Calculated properties

the (101) Ti2Ag surface [I4/mmm, #139] (8.4 Å film) was studied in HSE06 hybrid DFT, where its calculated energy band gap equals 0.00 eV.
Within vdW-DF-cx, the (001) Ag4Cu3 surface [C2/m, #12] (15.1 Å film) is found to have a calculated energy band gap of 0.00 eV.
Within r2SCAN meta-GGA, the (101) surface of Ti3Ir2Pd [P4/mmm] (11.1 Å film) is found to have a calculated energy band gap of 0.00 eV.
TaRh2Al [I4/mmm, #139] was studied in r2SCAN+rVV10, where its calculated energy band gap equals 0.00 eV.
The (11-20) surface of Ba2TlPCl2 [P-6m2] (6.6 Å film) was studied in PBE0@PBE, where its calculated energy band gap equals 1.49 eV.
Within HSE06 hybrid DFT, LaRu2SiAs [I4mm] is found to have a calculated energy band gap of 0.00 eV.
the (101) Mg2Pt surface [I4/mcm, #140] (6.3 Å film) was studied in HSE06 hybrid DFT, where its calculated energy band gap equals 0.00 eV.
Within r2SCAN+D3(BJ)-ATM, the (001) Ba2CuO4 surface [I4/mmm, #139] (6.4 Å film) is found to have a calculated energy band gap of 0.00 eV.
TaCu2Al [P4mm] was studied in r2SCAN meta-GGA, where its calculated energy band gap equals 0.00 eV.
the (10-10) InSbSe2 surface [R-3m, #166] (12.0 Å film) was studied in DFT-LDA, where its calculated energy band gap equals 0.28 eV.
Within r2SCAN+SOC, the (001) VW surface [P4/nmm, #129] (12.2 Å film) is found to have a calculated energy band gap of 0.00 eV.
HgGe2Se2Te [Cm, #8] was studied in DFT (PBEsol), where its calculated energy band gap equals 0.00 eV.
Within HISS, the (001) MgAg3ZnGa surface [P2_1/m, #11] (8.9 Å film) is found to have a calculated energy band gap of 0.00 eV.
the (100) GdMn2Si2 surface [I4/mmm, #139] (7.7 Å film) was studied in HSE06 hybrid DFT, where its calculated energy band gap equals 0.00 eV.
chalcopyrite MgSiP2 was studied in HSE06 hybrid DFT, where its calculated energy band gap equals 2.01 eV. In the lab, it shows a band gap of 2.34 eV (chalcopyrite, UV-vis-NIR transmittance).
the (100) NiTi surface [P2_1/m, #11] (8.4 Å film) was studied in HSE06 hybrid DFT, where its calculated energy band gap equals 0.00 eV. As measured, bulk NiTi (martensite, P21/m) has a band gap of 0 eV (metallic, no gap).
CaRuC [P4/nmm, #129] was studied in MS-PBEl, where its calculated energy band gap equals 0.00 eV.
NaGaO2 [Pna21] was studied in r2SCAN+rVV10, where its calculated energy band gap equals 3.52 eV.
β-OsP4 was studied in B3LYP, where its calculated energy band gap equals 2.50 eV. In experiments on it, the band gap is 0.6 eV (h, triclinic, powder, 450 to 500 K, thermal gap, twice the resistivity activation energy, resistivity vs temperature).
The (110) surface of ScRuIn [I4mm] (11.8 Å film) was studied in HISS, where its calculated energy band gap equals 0.00 eV.
A two-dimensional crystal of SnTeS4 [P2/m, #10] (2 layers) was studied in HSE12s, where its calculated energy band gap equals 1.30 eV.
Within DFT (PBEsol), a slab cut parallel to the (11-20) plane of Sc4PdZnGa2 (about 9 Å thick ({110} on the underlying cubic axes)) is found to have a calculated energy band gap of 0.00 eV.
Within r2SCAN meta-GGA, Rb2PdO2 [Cmc2_1, #36] is found to have a calculated energy band gap of 1.53 eV.
Within HISS, Ba2SnTe3 [C2/c, #15] is found to have a calculated energy band gap of 2.37 eV.
ordered SrTe0.75Se1.25 [P1, #1] was studied in HSE06 hybrid DFT, where its calculated energy band gap equals 1.05 eV.
the (11-20) BaRhCu2 surface [R-3m, #166] (8.5 Å film) was studied in SCAN+rVV10, where its calculated energy band gap equals 0.00 eV.
the (100) TiTa8 surface [I4/mmm, #139] (4.9 Å film) was studied in HSEsol, where its calculated energy band gap equals 0.00 eV.
the (100) CaTi2WO8 surface [C2/m, #12] (10.5 Å film) was studied in r2SCAN meta-GGA, where its calculated energy band gap equals 2.06 eV.
The (100) surface of RbLiCl2 [P4/nmm] (7.1 Å film) was studied in HSE06 hybrid DFT, where its calculated energy band gap equals 5.92 eV.
the (001) FePt2 surface [I4/mmm, #139] (5.7 Å film) was studied in HSE06 hybrid DFT, where its calculated energy band gap equals 0.00 eV.
Within DFT-LDA, WRuNi2 [P4/mmm, #123] is found to have a calculated energy band gap of 0.00 eV.
Within DSH, Ca2PtO4 [Pbam, #55] is found to have a calculated energy band gap of 3.87 eV.